Calculated properties

Task: estimate the r²SCAN result for the (112̄0) surface of CuSr₂Ba (R3̄m, no. 166) (4.3 Å thick film).
Answer: surface energy per unit area 0.47 J/m2

Q: What does LDA give for a substitutional arsenic impurity at the nitrogen site (As_N) (site 4 of 4) in Al₂Ga₅N₇ (Imm2, no. 44) (14.3% As doping)?
A: The computed energy gap between occupied and unoccupied states is 0.000 eV.

Q: What does PET-OMat-S (machine-learned potential) give for the (0001) surface of Mn3Co (P63/mmc) (3.9 Å film)?
A: The surface energy per unit area is 2.58 J/m2.

Task: estimate the HSE result for B substituting for Si (site 1 of 6) in PtSi3P2 (P1) (8.33% B).
Answer: computed max. energy gap near EF 0.819 eV and computed energy gap between occupied and unoccupied states 0.000 eV

Task: estimate the r²SCAN result for alpha-quartz SiO₂ (P3₂21, no. 154).
Answer: a-axis lattice constant 4.925 Å, cell length c 5.423 Å, theoretical density 2.627 g cm⁻³, mean nearest-neighbour (NN) spacing 1.612 Å and mean interatomic distance between silicon and its 4 nearest neighbouring atoms 1.615 Å
In experiments on it, a = 4.91, c = 5.371 Å (α-quartz, natural mineral, XRD Rietveld) and the density is 2.65 g/cm³ (α-quartz (low quartz)).

Task: estimate the SevenNet-l3i5 (machine-learned potential) result for CdSrH₄F₈ (F222, no. 22).
Answer: polycrystalline transverse sound velocity 2.170 km/s and Debye characteristic temperature from elastic data 318.7 K

Q: What does PET-OMat-S+D3(BJ) (machine-learned potential) give for Ga₂Te₂Se (Cc, no. 9)?
A: The B0 is 29 GPa.
In experiments on Ga2Te2Se (defect zincblende, aperiodic 2D vacancy structures, F-43m), the bulk modulus is 38 GPa (powder, 300 K, high-pressure X-ray diffraction in diamond anvil cell).

Q: What does rVV10 give for MoWS₂Se₂ (P2/m, no. 10)?
A: The directionally averaged hole effective mass (harmonic mean) is 0.896 m₀, the isotropic shear modulus μ (Hill approximation) is 34.32 GPa, the modulus of elasticity (Hill average) is 85.01 GPa and the polycrystalline Poisson's ratio ν (Hill average) is 0.238.

Q: What does GGA-PBEsol give for the neutral silver vacancy (V_Ag) in FeAgI₄ (I4̄, no. 82) (pure-element reservoirs, 30-atom supercell) (remark: not the ground state)?
A: The E_f is 0.72 eV.

Task: estimate the TM result for a substitutional bismuth impurity at the zirconium site (Bi_Zr) in ZrCo₂Si₂ (I4/mmm, no. 139) (1 out of 5).
Answer: substitution energy 4.50 eV

Q: What does SevenNet-l3i5 (machine-learned potential) give for Cu₂Ir₂S₅O (P1, no. 1) (remark: doubtful: the cell and its end members may not have kept one structure)?
A: The formation energy referenced to the C2/m phases of IrCuO₃ and IrCuS₃ is 84.61 meV/atom.

Task: estimate the AM05 result for the (110) surface of Hf₂CN (P4/nmm, no. 129) (11.4 Å thick film).
Answer: electron work function 2.66 eV

Q: What does GW (G₀W₀@r²SCAN) give for the (110) surface of half-Heusler NiTiGe (7.9 Å thick film) (remark: doubtful)?
A: The computed minimum direct band gap is 0.552 eV.

Q: What does r²SCAN give for the (010) surface of BiSnCuTe₃ (P2₁/m, no. 11) (8.5 Å thick film)?
A: The mean nearest-neighbour (NN) spacing is 2.756 Å, the z_max − z_min of the slab's atomic positions is 6.761 Å and the minimum atomic pair distance r_min is 2.500 Å.

Q: What does PBEsol+DMFT give for AlCoMoTi (F4̄3m, no. 216)?
A: The largest paramagnetic-state d-shell local moment at long times is 0.471 μ_B and the max. d-shell μ_inst is 1.750 μ_B.

Task: estimate the LDA+U result for CuSiO₃ (Pmma, no. 51) (remark: not the ground state; doubtful).
Answer: computed max. energy gap near EF 1.319 eV
Measurements on CuSiO3 (dehydrated dioptase, R-3) find a band gap of 3.52 eV (powder, 300 K, UV-VIS reflectance).

Q: What does HSE12+SOC give for the (100) surface of SnAlZn₂Ba (I4mm, no. 107) (6.9 Å thick film)?
A: The electronic density of states near the Fermi level (within about 0.2 eV) is 0.327 states/eV per atom.

Task: estimate the GGA-PBEsol result for the (010) surface of V₂Ti₃C₅ (C2/m, no. 12) (8.4 Å thick film).
Answer: surface energy per unit area 1.65 J/m2

Q: What does GGA-PBEsol give for the (100) surface of CdSe (Pmmn, no. 59) (10.8 Å thick film)?
A: The ionization potential (IP) is 5.79 eV.
As measured, CdSe (phase not stated) has an ionisation energy of 6.62 eV (photothreshold).

Q: What does LDA give for a substitutional tin impurity at the indium site (Sn_In) (site 3 of 4) in In₉Y₂La (P4/mmm, no. 123) (1 out of 18) (remark: doubtful: it includes the strain energy of another functional's geometry)?
A: The substitution energy is 0.08 eV.

Q: What does GGA-PBEsol give for Cd₄SeSPo₂ (I4̄, no. 82)?
A: The polycrystalline transverse sound velocity is 1.421 km/s and the Debye characteristic temperature from elastic data is 151.2 K.

Task: estimate the HSE result for the (100) surface of ordered Cd₀.₂Zn₀.₈S (Imm2, no. 44) (3.8 Å thick film).
Answer: surface energy per unit area 0.34 J/m2

Q: What does DD-r²SCANH give for S substituting for O (next to 1 Ti) in tetragonal BaTiO3 (P4mm) (4.17% S)?
A: The computed max. energy gap near EF is 3.459 eV and the computed energy gap between occupied and unoccupied states is 3.459 eV.
As measured, undoped BaTiO3 (P4mm) has a band gap of 3.2 eV.

Q: What does r²SCAN+rVV10 give for the (100) surface of CoRh₂Mo (I4/mmm, no. 139) (3.8 Å thick film) (remark: doubtful)?
A: The degree of spin polarisation around EF is 10.62 %.

Task: estimate the r²SCAN result for the (110) surface of Co3Pt4Cu (P4/mmm) (9.5 Å film).
Answer: surface energy per unit area 2.11 J/m2

Task: estimate the SevenNet-l3i5 (machine-learned potential) result for SnGe₃STeSe₂ (Pm, no. 6).
Answer: max. Γ phonon freq. (computed cell) 206.7 cm^-1

Q: What does GGA-PBEsol give for the (110) surface of Ni₃PdB₂ (Fmm2, no. 42) (7.5 Å thick film)?
A: The electron work function is 5.00 eV.

Q: What does HSE give for Rh₃Pu (Pm3̄m, no. 221)?
A: The electronic density of states near the Fermi level (within about 0.2 eV) is 1.633 states/eV per atom and the average vF is 3.007 10⁵ m/s.

Task: estimate the r²SCAN result for a (110)-oriented slab of AlRu₄Ta₂Ti (about 9 Å thick, with gallium in place of the outermost aluminum).
Answer: computed electronic band gap 0.00 eV

Task: estimate the SCAN result for Ta₂Zr₄C₅ (C2/m, no. 12).
Answer: electronic density of states near the Fermi level (within about 0.4 eV) 0.274 states/eV per atom

Q: What does GGA-PBEsol give for Al₈Ga₃InAs₁₂ (Cm, no. 8)?
A: The cell volume per atom is 23.3 Å³/atom.

Task: estimate the r²SCAN result for the (110) surface of Y₃Mg₂Ca (P4/mmm, no. 123) (7.9 Å thick film).
Answer: mean nearest-neighbour (NN) spacing 3.293 Å, z_max − z_min of the slab's atomic positions 5.502 Å and minimum atomic pair distance r_min 3.130 Å